Calculated properties

cubic TiN (#225), (9 -1 1) face, unreconstructed, vicinal to (100), second lowest-energy edge termination in PBEsol at midway chemical potentials, whose least coordinated atom is Ti with 3 neighbours, with 0.5 fewer N atoms per period than the crystal and its terraces would have / LDA on rescaled PBEsol geometries (remark: not checked against measurements) / work function 3.4 eV
NiSi (Pnma), (100) surface, outer planes as cut: Si/Ni/Ni/Si at depths of 0.0/0.9/1.0/1.9 Å, axes: 5.2 × 3.4 × 5.6 Å / RPBE//rev-vdW-DF2 (remark: not checked against measurements) / work function 4.7 eV; vs experimental value: NiSi (Pnma): work function 4.82 eV
cubic Cu (#225), (401)-oriented surface, unreconstructed, vicinal to (100) / PBEsol (remark: not checked against measurements) / work function 4.5 eV; vs experimental value: Cu (Fm-3m): work function 4.5 eV (approximate value)
monoclinic CuAl (#12), (100)-oriented surface, outer planes as cut: Cu/Al/Al/Cu at depths of 0.0/0.9/1.2/1.3 Å, axes: 12.1 × 4.1 × 6.9 Å / optB88-vdW//rev-vdW-DF2 (remark: not checked against measurements) / work function 4.4 eV
cubic Ir (#225), (7 -1 1) face, unreconstructed, vicinal to (100) / r2SCAN+rVV10 on rescaled PBEsol geometries (remark: not checked against measurements) / work function 5.5 eV
tetragonal MoSi$_2$ (#139), (101)-oriented surface, outer planes as cut: Si/Mo/Si/Si at depths of 0.0/1.0/2.0/3.0 Å, axes: 3.2 × 3.2 × 7.9 Å / optB88-vdW//rev-vdW-DF2 (remark: not checked against measurements) / work function 5.2 eV; vs experimental value: MoSi2 (I4/mmm): work function 4.73 eV
orthorhombic Rh$_2$Si (#62), (101)-oriented surface, outer planes as cut: Rh/Si/Rh/Rh at depths of 0.0/0.4/0.6/0.8 Å, axes: 5.5 × 3.9 × 7.4 Å / optB88-vdW//rev-vdW-DF2 (remark: not checked against measurements) / work function 5.0 eV
orthorhombic ZrSi$_2$ (#63), (100)-oriented surface, axes: 3.7 × 14.8 × 3.7 Å / r2SCAN+rVV10//rev-vdW-DF2 (remark: not checked against measurements) / work function 4.5 eV; vs experimental value: ZrSi2 (Cmcm): work function 3.95 eV
cubic RuAl (#221), (110)-oriented surface / r2SCAN+rVV10//rev-vdW-DF2 (remark: not checked against measurements) / work function 4.8 eV
cubic Al (#225), (331)-oriented surface, unreconstructed, vicinal to (111) / LDA on rescaled PBEsol geometries (remark: not checked against measurements) / work function 4.2 eV; vs experimental value: Al (Fm-3m): work function 4.41 eV
clean (100)-oriented ZrN surface / RPBE on r2SCAN+rVV10 geometries / work function 2.2 eV
hexagonal Co (#194), (01-14)-oriented surface, unreconstructed, vicinal to (0001) / LDA on rescaled PBEsol geometries (remark: not checked against measurements) / work function 4.9 eV; vs experimental value: Co (phase not stated): work function 5 eV (typical literature value)
orthorhombic PtSi (#62), (201)-oriented surface, outer planes as cut: Si/Pt/Pt/Si at depths of 0.0/0.1/1.1/1.2 Å, axes: 5.7 × 3.6 × 6.0 Å / optB88-vdW//rev-vdW-DF2 (remark: not checked against measurements) / work function 5.3 eV; vs experimental value: PtSi (Pnma): work function 5.4 eV (approximate mid-value of reported values)
pseudomorphic Cu monolayer on Ru(0001) / r2SCAN+rVV10 (remark: the added element's arrangement is assumed) / work function 4.7 eV
tetragonal WSi$_2$ (#139), (102)-oriented surface, outer planes as cut: W/Si/Si/W at depths of 0.0/0.4/0.8/1.2 Å, axes: 3.2 × 3.2 × 7.9 Å / r2SCAN+rVV10//rev-vdW-DF2 (remark: not checked against measurements) / work function 4.2 eV; vs experimental value: WSi2 (I4/mmm): work function 4.7 eV (300 K)
cubic Ta (#229), (6 5 -1) face, unreconstructed, vicinal to (110) / PBEsol (remark: not checked against measurements) / work function 4.5 eV
Mo(110) under 1.5% of biaxial compression / RPBE / work function 4.5 eV
NiSi$_2$, (553)-oriented surface, fluorite structure, unreconstructed, terrace ending in a whole Si-Ni-Si layer, vicinal to (111), lowest-energy edge termination in PBEsol at midway chemical potentials, whose least coordinated atom is Ni with 6 neighbours, stoichiometric / RPBE on rescaled PBEsol geometries (remark: not checked against measurements) / work function 4.5 eV
cubic Pt (#225), decohesion at a (111) layer of ruthenium atoms substituting for platinum, 3.72 Ru per nm² or 1 per 4 primitive cells of the plane, neutral cell, cut between atomic planes 2.27 Å apart, with Ru on the relaxed surface after cleaving / r2SCAN (remark: a lower, probably false magnetic state was set aside) / work function (of the face with Ru) 5.6 eV
bare θ-TaN(0001), ending in Ta / rev-vdW-DF2 / work function 5.2 eV
tetragonal ZrAl$_3$ (#139), (112)-oriented surface, outer planes as cut: AlZr/Al2/AlZr/Al2 at depths of 0.0/0.7/1.3/2.0 Å, axes: 4.0 × 4.0 × 17.3 Å / RPBE//rev-vdW-DF2 (remark: not checked against measurements) / work function 3.9 eV; vs experimental value: ZrAl3 (phase not stated): work function 3.31 eV (1400 K, approximate)
trigonal Ni$_2$Al$_3$ (#164), (0001)-oriented surface, outer planes as cut: Al/Al/Ni/Al at depths of 0.0/1.4/2.5/3.2 Å, axes: 4.0 × 4.0 × 4.9 Å / RPBE//rev-vdW-DF2 (remark: not checked against measurements) / work function 4.3 eV
orthorhombic IrSi (#62), (201)-oriented surface, outer planes as cut: IrSi/Ir/Si/Si at depths of 0.0/0.2/0.6/0.9 Å, axes: 5.6 × 3.3 × 6.3 Å / rev-vdW-DF2 (remark: not checked against measurements) / work function 4.9 eV; vs experimental value: IrSi (Pnma): work function 5.08 eV (photoemission in UHV)
tetragonal VAl$_3$ (#139), (211)-oriented surface, outer planes as cut: Al/Al/Al/V at depths of 0.0/0.4/0.8/1.2 Å, axes: 3.8 × 3.8 × 8.3 Å / r2SCAN+rVV10//rev-vdW-DF2 (remark: not checked against measurements) / work function 4.3 eV
W(110) under 3% of biaxial tension / RPBE / work function 4.5 eV
cubic PdAl (#198), (201)-oriented surface, outer planes as cut: Al/Al/Pd/Pd at depths of 0.0/0.3/0.5/0.7 Å / optB88-vdW//rev-vdW-DF2 (remark: not checked against measurements) / work function 4.6 eV
orthorhombic TiSi (#62), (101)-oriented surface, outer planes as cut: Ti/Ti/TiSi/Si at depths of 0.0/0.4/1.4/1.8 Å, axes: 6.5 × 3.6 × 5.0 Å / r2SCAN+rVV10//rev-vdW-DF2 (remark: not checked against measurements) / work function 3.6 eV
orthorhombic RhSi (#62), (001)-oriented surface, outer planes as cut: Rh/Rh/Si/Si at depths of 0.0/0.6/1.5/2.3 Å, axes: 5.6 × 3.1 × 6.4 Å / RPBE//rev-vdW-DF2 (remark: not checked against measurements) / work function 4.2 eV
cubic Al$_3$Sc (#221), (100)-oriented surface, outer planes as cut: Al2/AlSc/Al2/AlSc at depths of 0.0/2.0/4.1/6.1 Å / RPBE//rev-vdW-DF2 (remark: not checked against measurements) / work function 4.2 eV
hexagonal NbSi$_2$ (#181), (10-10)-oriented surface, outer planes as cut: Si2/Nb/Si2/Si at depths of 0.0/0.7/1.3/2.0 Å / rev-vdW-DF2 (remark: not checked against measurements) / work function 4.8 eV; vs experimental value: NbSi2 (P6222): work function 4.18 eV (298 K)
cubic NiAl (#221), (210)-oriented surface, unreconstructed, vicinal to (110), lowest-energy edge termination in PBEsol at midway chemical potentials, whose least coordinated atom is Al with 8 neighbours, with 0.5 more Al atoms per period than the crystal and its terraces would have / r2SCAN+rVV10 on rescaled PBEsol geometries (remark: not checked against measurements) / work function 4.4 eV; vs experimental value: NiAl (CsCl structure (B2), Pm-3m): work function 4.81 eV ((110) face, photoemission low-energy cutoff)
CuAl2 (I4/mcm), (211) surface, outer planes as cut: Al/Al/Al/Al at depths of 0.0/0.3/0.4/0.7 Å, axes: 6.0 × 6.0 × 4.9 Å / r2SCAN+rVV10//rev-vdW-DF2 (remark: not checked against measurements) / work function 4.3 eV